First-principles data

crystal; symmetry; theory; remark; result; expt.
Fr2KYCl6; Fm-3m; PBEsol; -; "VRH Poisson's ratio 0.322; longitudinal wave speed cL in a polycrystal 2.708 km/s; transverse acoustic velocity vT in polycrystalline form 1.389 km/s; ΘD (elastic) 142.5 K"; -
Nb6IrNi; Pm-3; HSE06; -; "VRH Poisson's ratio 0.306; longitudinal wave speed cL in a polycrystal 5.914 km/s; transverse acoustic velocity vT in polycrystalline form 3.126 km/s; ΘD (elastic) 408.9 K"; -
cubic KLiSO4; F-43m, #216; vdW-DF2; -; VRH Poisson's ratio 0.371; -
CsBaIrH6; F-43m; PBEsol; -; "VRH Poisson's ratio 0.366; longitudinal wave speed cL in a polycrystal 2.790 km/s; transverse acoustic velocity vT in polycrystalline form 1.284 km/s; ΘD (elastic) 172.0 K"; -
cubic KPN2; Fd-3m, #227; GAM; -; "VRH Poisson's ratio 0.245; longitudinal wave speed cL in a polycrystal 10.17 km/s; transverse acoustic velocity vT in polycrystalline form 5.910 km/s; ΘD (elastic) 832.4 K"; -
orthorhombic MnFeInGa; Pmmm, #47; PBEsol; -; "VRH Poisson's ratio 0.294; longitudinal wave speed cL in a polycrystal 4.934 km/s; transverse acoustic velocity vT in polycrystalline form 2.666 km/s; ΘD (elastic) 365.1 K"; -
filled beta-cristobalite-type CsTaN2; -; PBEsol; -; "VRH Poisson's ratio 0.364; longitudinal wave speed cL in a polycrystal 4.828 km/s; transverse acoustic velocity vT in polycrystalline form 2.235 km/s; ΘD (elastic) 268.4 K"; -
cubic Ti3Ga; Pm-3n, #223; r2SCAN; -; "VRH Poisson's ratio 0.264; longitudinal wave speed cL in a polycrystal 6.279 km/s; transverse acoustic velocity vT in polycrystalline form 3.558 km/s; ΘD (elastic) 465.8 K"; Ti3Ga (P63/mmc): Debye temperature 430 K (polycrystal, calorimetric, specific heat)
CrFe5Pd4; Cmmm; PBEsol; doubtful; "VRH Poisson's ratio 0.343; longitudinal wave speed cL in a polycrystal 5.299 km/s; transverse acoustic velocity vT in polycrystalline form 2.592 km/s; ΘD (elastic) 372.8 K"; -
cubic Sr2ScNbO6; Fm-3m, #225; PBEsol; -; "VRH Poisson's ratio 0.253; longitudinal wave speed cL in a polycrystal 7.516 km/s; transverse acoustic velocity vT in polycrystalline form 4.324 km/s; ΘD (elastic) 606.8 K"; -
cubic Li3SbO4; P-43n, #218; PBEsol; -; "VRH Poisson's ratio 0.345; longitudinal wave speed cL in a polycrystal 4.756 km/s; transverse acoustic velocity vT in polycrystalline form 2.311 km/s; ΘD (elastic) 347.9 K"; -
Ca3GaN; Pm-3m; LDA; -; "VRH Poisson's ratio 0.213; longitudinal wave speed cL in a polycrystal 5.904 km/s; transverse acoustic velocity vT in polycrystalline form 3.565 km/s; ΘD (elastic) 420.2 K"; -